Simulation summary

CdTeMoO6 (P-421m) by HSE06@PBE -> computed direct gap Eg,dir 4.646 eV [experimental value: band gap = 3.59 eV (tetragonal)]
TaTiGaO6 (P42nm) by HSE06 -> computed direct gap Eg,dir 3.378 eV
LuLaSe3 (C2/m) by r2SCAN+D3(BJ) -> computed direct gap Eg,dir 1.604 eV
TiCl4 (P2/c) by HSE06 -> computed direct gap Eg,dir 3.767 eV
TiSiC2 (P63mc), +2.25% shear strain between [1-100] and [0001] by GLLB-SC -> computed direct gap Eg,dir 2.000 eV
InScO3 (R3c) by HSEsol -> computed direct gap Eg,dir 4.324 eV
Cd3SSe2 (Cm), -1.5% uniaxial strain along [001] by HSE06@PBE -> computed direct gap Eg,dir 1.554 eV
Ga2BAs3 (P3m1), at 1.5 GPa by HSE06 -> computed direct gap Eg,dir 0.845 eV
NaCsF2 (R-3m), +1.5% biaxial strain in the (0001) plane, other dimensions held by r2SCAN -> computed direct gap Eg,dir 6.113 eV
tetragonal ZrOS (P4/nmm), -1% biaxial strain in the (001) plane by LDA -> computed direct gap Eg,dir 0.456 eV
SiGe3 (P-4m2), -3% biaxial strain in the (001) plane by GW (G₀W₀@PBE) -> computed direct gap Eg,dir 1.101 eV
Cd3S2Se (C2) by GW (G₀W₀@PBE) -> computed direct gap Eg,dir 1.268 eV
AlB2N3 (Amm2) by HSE06@PBE -> computed direct gap Eg,dir 4.034 eV
wurtzite GaN, -0.5% uniaxial strain along [11-20] by HSE06@PBE -> computed direct gap Eg,dir 2.916 eV [experimental value: unstrained GaN (P63mc): band gap = 3.39 eV (bulk)]
W4Se7S (Cm), -3% biaxial strain in the (001) plane, other dimensions held by PBE+D3(BJ) -> computed direct gap Eg,dir 1.110 eV
GaSc3YN5 (Cm) by LDA -> computed direct gap Eg,dir 1.095 eV
WSTe (R3m), +1% biaxial strain in the (0001) plane, other dimensions held by GW (G₀W₀@PBE) -> computed direct gap Eg,dir 1.857 eV
rutile SnO2 (P42/mnm), at 4.5 GPa by HSE03 -> computed direct gap Eg,dir 2.413 eV [experimental value: SnO2 (rutile, P42/mnm) at ambient pressure: band gap = 3.7 eV]
MoVNbO8 (Cm), +2% uniaxial strain along [001] by rev-vdW-DF2 -> computed direct gap Eg,dir 1.590 eV
Ruddlesden-Popper PbBa2O4 by GW (G₀W₀@PBE) -> computed direct gap Eg,dir 2.494 eV
FeNa2O3 (Cmc21), -0.5% biaxial strain in the (001) plane by PBE0 (remark: doubtful: the step to a band edge, which was taken from another method's bands, may not hold here) -> computed direct gap Eg,dir 3.022 eV
Ga3InN4 (Cm), +3% biaxial strain in the (100) plane, other dimensions held by LDA -> computed direct gap Eg,dir 0.947 eV [experimental value: In0.25Ga0.75N (alloy, wurtzite, P63mc): band gap = 2.71 eV (film, spectroscopic ellipsometry)]
MgCdZnO3 (P3m1) by HSE06@PBE -> computed direct gap Eg,dir 2.723 eV
Si2N2O (Cmc21), +1% biaxial strain in the (100) plane by PBE0@PBE -> computed direct gap Eg,dir 7.156 eV